DFT results

Formula, Space group, System, Theory, Result, observed
Y3Sc3Al2N8 (yttrium scandium aluminum nitride), R3m, -, DFT-HSE06, a 3.220 Å; unit-cell parameter c 62.61 Å; mass density 5.031 g/cc; average nearest-neighbor distance 2.250 Å; shortest bond length from N to its first coordination sphere 2.167 Å; distance from N to its farthest first-shell neighbor 2.361 Å, -
C4H8I4Sn, P-421c, at 3 GPa, r2SCAN+D3(BJ), a 8.828 Å; unit-cell parameter c 6.935 Å; mass density 4.193 g/cc; average nearest-neighbor distance 1.393 Å; shortest bond length from H to its first coordination sphere 1.084 Å; distance from H to its farthest first-shell neighbor 1.084 Å, "C4H8I4Sn (P-421c) at ambient pressure: a = 9.402, c = 7.405 Å (298 K, diffraction)"
Hf8Pt, I4/mmm, -, DFT-r2SCAN, a 10.69 Å; unit-cell parameter c 3.298 Å; mass density 14.29 g/cc; average nearest-neighbor distance 2.955 Å, -
TaSi (tantalum silicide), Cmmm, -, DFT-r2SCAN, a 3.551 Å; lattice parameter b 4.672 Å; unit-cell parameter c 3.757 Å; mass density 11.14 g/cc; average nearest-neighbor distance 2.585 Å, -
intermetallic NpAlGa, P6/mmm, under biaxial strain of +2.4% in the (0001) plane, DFT-PBEsol, a 4.852 Å; unit-cell parameter c 10.91 Å; mass density 9.963 g/cc; average nearest-neighbor distance 2.706 Å; shortest bond length from Np to its first coordination sphere 2.652 Å; distance from Np to its farthest first-shell neighbor 3.142 Å, -
B8 AlAs, -, under biaxial strain of +1% in the (0001) plane, DFT-r2SCAN, a 3.799 Å; unit-cell parameter c 5.869 Å; mass density 4.615 g/cc; average nearest-neighbor distance 2.639 Å; shortest bond length from As to its first coordination sphere 2.639 Å; distance from As to its farthest first-shell neighbor 2.639 Å, unstrained AlAs (phase not stated): density = 3760 kg/m³ (4 K)
α-B2O3, -, -, DFT-r2SCAN, a 4.346 Å; unit-cell parameter c 8.355 Å; mass density 2.537 g/cc; average nearest-neighbor distance 1.368 Å, "a = 4.336, c = 8.34 Å, density = 2.56 g/cm³ (B2O3-I (hexagonal))"
intermetallic TaMoRu3Co3, P-4m2, -, DFT-r2SCAN, a 3.741 Å; unit-cell parameter c 7.410 Å; mass density 12.12 g/cc; average nearest-neighbor distance 2.630 Å; shortest bond length from Ta to its first coordination sphere 2.627 Å; distance from Ta to its farthest first-shell neighbor 2.645 Å, -
ordered Cd0.8Hg0.2Te0.4Se0.6, Cm, under biaxial strain of +1.5% in the (100) plane, DFT-r2SCAN, a 7.630 Å; lattice parameter b 4.536 Å; unit-cell parameter c 18.68 Å; mass density 5.921 g/cc; average nearest-neighbor distance 2.710 Å; shortest bond length from Hg to its first coordination sphere 2.707 Å, -
AsCl3, R-3, at 1.5 GPa, HSE06+D3, a 6.361 Å; unit-cell parameter c 18.94 Å; mass density 2.721 g/cc; average nearest-neighbor distance 2.190 Å; shortest bond length from As to its first coordination sphere 2.190 Å; distance from As to its farthest first-shell neighbor 2.190 Å, -
BAlN2, Pca21, under biaxial strain of +1.5% in the (001) plane, DFT-r2SCAN, a 4.882 Å; lattice parameter b 5.967 Å; unit-cell parameter c 4.388 Å; mass density 3.420 g/cc; average nearest-neighbor distance 1.676 Å; shortest bond length from B to its first coordination sphere 1.595 Å, -
YScO3 (yttrium scandium oxide), Pnma, uniaxially strained by +1% along [100], DFT-r2SCAN, a 5.781 Å; lattice parameter b 7.894 Å; unit-cell parameter c 5.416 Å; mass density 4.888 g/cc; average nearest-neighbor distance 2.122 Å; shortest bond length from Sc to its first coordination sphere 2.089 Å, "unstrained YScO3 (perovskite, Pnma): density = 4.931 g/cm³ (from unit-cell volume)"
Ti5C4N, Immm, under biaxial strain of +1.5% in the (010) plane, DFT-r2SCAN, a 3.097 Å; lattice parameter b 4.279 Å; unit-cell parameter c 15.49 Å; mass density 4.875 g/cc; average nearest-neighbor distance 2.139 Å; shortest bond length from N to its first coordination sphere 2.139 Å, -
ZnGa2S4 (zinc gallium sulfide), P-3m1, at 8 GPa, HSE06+D3, a 3.582 Å; unit-cell parameter c 22.47 Å; mass density 4.430 g/cc; average nearest-neighbor distance 2.240 Å; shortest bond length from Ga to its first coordination sphere 2.153 Å; distance from Ga to its farthest first-shell neighbor 2.545 Å, ZnGa2S4 (defect chalcopyrite (uncertain)) at ambient pressure: density = 3.8 g/cm³
Zr2HfPdSi4 (zirconium hafnium palladium silicide), Pm, uniaxially strained by +1.2% along [100], DFT-r2SCAN, a 5.218 Å; lattice parameter b 3.721 Å; unit-cell parameter c 7.091 Å; mass density 6.995 g/cc; average nearest-neighbor distance 2.543 Å; shortest bond length from Zr to its first coordination sphere 2.695 Å, -
ordered NiZr0.625Ti0.375, I4/mmm, -, DFT-r2SCAN, a 6.309 Å; unit-cell parameter c 12.21 Å; mass density 7.305 g/cc; average nearest-neighbor distance 2.638 Å; shortest bond length from Zr to its first coordination sphere 2.597 Å; distance from Zr to its farthest first-shell neighbor 3.154 Å, -